Simulation summary

We ran HSE on a neutral Mn-site vacancy (V_Mn) in K4MnBr6 in R-3c, no. 167 (44-atom host supercell) and found that its average nearest-neighbor outward relaxation at the defect site is 0.480 Å and its maximum displacement of a host atom from its unrelaxed position is 1.088 Å.

We ran MACE-MPA-0+D3(BJ) (machine-learned potential) on a RuAl2(101) slab in I4/mmm, no. 139 (slab thickness = 11.7 Å) and found that its γ_surf is 2.52 J m-2.

When a Ga substitutional on Pt (Ga_Pt) (next to 4 Mo and 8 W) in W3Mo3Pt2 in P4mm, no. 99 (on 1 of 8 sublattice sites) is calculated with GGA-PBEsol, the mean density of states in a window of roughly ±0.4 eV centred on EF is 0.741 states/eV per atom.

We ran GGA-PBEsol on the (001) surface of YRuSn2 in Cmcm (3.7 Å film) and found that its work function Φ is 4.14 eV.

We ran r²SCAN on a Ti3W(001) slab in Cmcm, no. 63 (slab thickness = 8.8 Å) and found that its calculated band gap is 0.00 eV.

We ran PBEsol+D3 on a neutral Cd-site vacancy (V_Cd) in lithium cadmium borate in P-6, no. 174 (36-atom host supercell) (remark: doubtful: the moment doesn't fit the electron count, so bands are partly filled on this k-mesh) and found that its total magnetization of the cell is 1.82 μ_B and its max. atomic spin moment ms is 0.495 μ_B.

We ran r²SCAN on a neutral Mo-site vacancy (V_Mo) (next to 4 Al, 9 Mo and 1 Ti) in TiMo5Al2 in R-3m, no. 166 (vs. pure elements, 32 atoms/cell) (remark: doubtful) and found that its formation enthalpy is 0.51 eV.

We ran HSE12s on the (100) surface of LuFe2Si2 in I4/mmm (5.8 Å film) (remark: doubtful: it includes the strain energy of another functional's geometry) and found that its γ_surf is 0.00 J m-2.

When a delafossite PdCoO2(11-20) slab in R-3m, no. 166 (slab thickness = 8.4 Å) is calculated with GGA-PBEsol, the calculated band gap is 0.00 eV. Experimentally, bulk PdCoO2 (R-3m) has a band gap of 0 eV (a metal, no gap).

We ran LDA on a neutral Y-site vacancy (V_Y) in Y4Sn3 in I-43d, no. 220 (28-atom host supercell) and found that its mean density of states in a window of roughly ±0.4 eV centred on EF is 0.589 states/eV per atom.

We ran LDA on the (100) surface of AuAg2In in I4/mmm (8.2 Å film) and found that its work function Φ is 4.74 eV.

We ran HSE on EuGa2Al2 in I4/mmm and found that its mean density of states in a window of roughly ±0.2 eV centred on EF is 0.264 states/eV per atom, its spin polarisation in the vicinity of the Fermi level is 15.80 % and its max. atomic spin moment ms is 6.971 μ_B.

When a slab model of the (110) surface of gallium nitride (≈8 Å thick, Ga → In substitution at the outermost Ga sites) is calculated with LDA (remark: doubtful), the work function Φ is 3.98 eV.

When a neutral P-site vacancy (V_P) (site 3 of 4) in Al5P4Sb in Cm, no. 8 (vs. pure elements, 30 atoms/cell) is calculated with MACE-MPA-0 (machine-learned potential), the formation enthalpy is 3.62 eV.

When a Hf substitutional on vanadium (Hf_V) in V2PtSi2 in P4/mbm, no. 127 (on 1 of 12 sublattice sites) is calculated with vdW-DF-cx, the mean density of states in a window of roughly ±0.4 eV centred on EF is 0.737 states/eV per atom.

When a F substitutional on O (F_O) (site 2 of 2) in kotoite-type Mn3B2O6 (on 1 of 24 sublattice sites) is calculated with r²SCAN (remark: not the ground state), the calculated largest gap near EF is 0.862 eV and the calculated energy gap between occupied and unoccupied states is 0.748 eV.